Simulation summary

When AlSi3C3N [R3m] is calculated with HSE06 hybrid DFT, the computed VBM–CBM gap is 2.78 eV.
When monoclinic In₅B₆ [C2/m] is calculated with r2SCAN meta-GGA, the E_form is 0.22 eV/atom.
When InGaS3 (P61) is measured, the band gap is 2.73 eV (imaging spectroscopic ellipsometry). When hexagonal InGaS₃ [P6₁] is calculated with r²SCAN+rVV10, the computed VBM–CBM gap is 2.60 eV.
We ran DFT (PBEsol) on the (110) tetragonal LaCr₂Th₂N₆ surface [I4/mmm] and found that its work function is 3.45 eV.
We ran r²SCAN+rVV10 on orthorhombic NiScAlS₄ [Pnma] and found that its magnetization M is 0.00 Bohr magnetons per atom.
When monoclinic Ba₂VO₄ [P2₁/c] is calculated with r²SCAN+U, the crystal density is 5.33 g cm⁻³ and the energy above the convex hull of competing phases is -8 meV/atom.
We ran r²SCAN+U on monoclinic NiIr₂O₅ [C2/c] (remark: the magnetic order is undecided) and found that its largest atom-resolved magnetic moment is 1.66 Bohr magnetons, its magnetization is 0.26 T, its magnitude of the spin polarisation of the Fermi-level density of states is 65 % and its ferromagnetic stabilization energy relative to the lowest competing magnetic order is 2 meV per magnetic atom.
We ran r²SCAN+U on rhombohedral TiSnF₆ [R-3] and found that its E_form is -3.15 eV/atom.
We ran r2SCAN meta-GGA on the (0001) trigonal Th₂HfO₆ surface [P-3m1] and found that its ionization potential (IP) is 5.82 eV.
When tetragonal W₃MnSi₈ [P4/mmm] is calculated with r2SCAN meta-GGA, the G is 186 GPa and the elastic modulus is 434 GPa.
When the (10-10) hexagonal Zr₂Mn₃Ge surface [P6₃/mmc] is calculated with r2SCAN meta-GGA, the surface energy σ is 1.95 J/m2.
When hexagonal baria [P6₂22] is calculated with an optimally tuned hybrid (PBE-based), the optimally tuned short-range exact-exchange fraction is 22.1 % and the mean-square spread of the Wannier orbital chosen for optimal tuning is 1.84 Å².